Calculations on Sr4CoN3 in C2/m with r2SCAN yield a density of 4.16 g/cc, a signed distance to the hull of all other phases (positive above) of 9 meV/atom, a cohesive energy of 3.96 eV atom⁻¹ and an electronic density of states at the Fermi level N(EF) of 0.12 per eV per atom.

With r2SCAN, we obtain for rhombohedral TaNi4CuZn2Al2 in R-3m a V/N of 12 Å³ per atom.

With derived from diffusion Monte Carlo on cohesion (with LDA's fixed nodes) and from the RPA on formation and cohesion (on r2SCAN's orbitals), we obtain for h-BN a RPA underestimate of E_coh of 0.37 eV atom⁻¹.

Calculations on V2SiO4 in Fd-3m with a test of r2SCAN+U's magnetic order (no splitting calculated) (remark: not an altermagnet) yield an average altermagnetic spin splitting (HSE06) of 0.000 eV.

Calculations on orthorhombic Mn2GeO4 in Pnma with r2SCAN yield a V/N of 12 Å³ per atom.

With r2SCAN+U, we obtain for Ni3VO5 in P21/m a V/N of 10 Å³ per atom.

With r2SCAN, we obtain for the (011) surface of HfTi5Cr6Ge6 in P21/m a work function φ of 4.2 eV.

With r2SCAN, we obtain for MoGa2Si in C2/c a formation energy of -0.2 eV atom⁻¹.

Calculations on orthorhombic Li2AuBi (010) in Pnma with r2SCAN+D4 yield a surface energy σ of 0.6 J m-2.

Calculations on rhombohedral RbOs(BO3)2 in R-3 with r2SCAN yield a density of 4.93 g/cc, a signed distance to the hull of all other phases (positive above) of 65 meV/atom and a cohesive energy of 5.82 eV atom⁻¹.

Calculations on orthorhombic CSe2 in Cmce (no spin) with r2SCAN+rVV10 yield a density of 3.33 g/cc and a cohesive energy of 3.67 eV atom⁻¹.

With r2SCAN, we obtain for rhombohedral Mg3B20 in R3m a density of 2.43 g/cc and a cohesive energy of 5.60 eV atom⁻¹.

Calculations on orthorhombic SrNbO2 in Immm with r2SCAN yield a density of 5.90 g/cc, a signed distance to the hull of all other phases (positive above) of 187 meV/atom and a cohesive energy of 5.98 eV atom⁻¹.

Calculations on cubic perovskite SrFeO3 (211) in Pm-3m with r2SCAN yield a surface energy σ of 1.1 J m-2.

With r2SCAN, we obtain for orthorhombic Cr5B2 in Cmmm a density of 6.60 g/cc, a signed distance to the hull of all other phases (positive above) of 56 meV/atom, a cohesive energy of 4.45 eV atom⁻¹ and an electronic density of states at the Fermi level N(EF) of 0.41 per eV per atom.

Calculations on monoclinic CuAsF5 in C2/c with r2SCAN+rVV10 yield a magnetic moment of 0.0 μ_B/atom.

With HSE06, we obtain for rhombohedral CaCu3HfTc3O12 in R-3 a V/N of 11 Å³ per atom.

With r2SCAN, we obtain for tetragonal BaCdO2 in P4/mmm a V/N of 18 Å³ per atom. Measurements on BaCdO2 (Pnma) find a volume of 16.86 Å³/atom (diffraction).

Calculations on rhombohedral CaScCF in R-3m with r2SCAN yield a density of 3.15 g/cc, a signed distance to the hull of all other phases (positive above) of 116 meV/atom and a cohesive energy of 5.44 eV atom⁻¹.

Calculations on cubic Na7VO6 in P2_13 with HSE06 yield a calculated smallest valence-to-conduction band separation at the same k-point of 3.57 eV.

Calculations on hexagonal NaSrP in P-62m with HSE06 yield a calculated smallest valence-to-conduction band separation at the same k-point of 2.00 eV.

With HSE06, we obtain for cubic VO2 in Fd-3m a calculated smallest valence-to-conduction band separation at the same k-point of 1.24 eV, a density of 2.05 g/cc and a signed distance to the hull of all other phases (positive above) of 84 meV/atom. In the lab, VO2 (monoclinic, P21/c) shows a density of 4.65 g/cm³ (X-ray density).

Calculations on orthorhombic CdBeO2 in Pca2_1 with r2SCAN yield a density of 6.37 g/cc, a signed distance to the hull of all other phases (positive above) of 40 meV/atom, a cohesive energy of 4.71 eV atom⁻¹ and an electronic density of states at the Fermi level N(EF) of 0.01 per eV per atom.

Calculations on FrFe2Cl7 in P21/m with r2SCAN+U yield a maximum local magnetic moment of 3.99 Bohr magnetons, a μ0M of 0.00 T and an E(lowest non-FM order) − E(FM) of -2 meV per magnetic atom.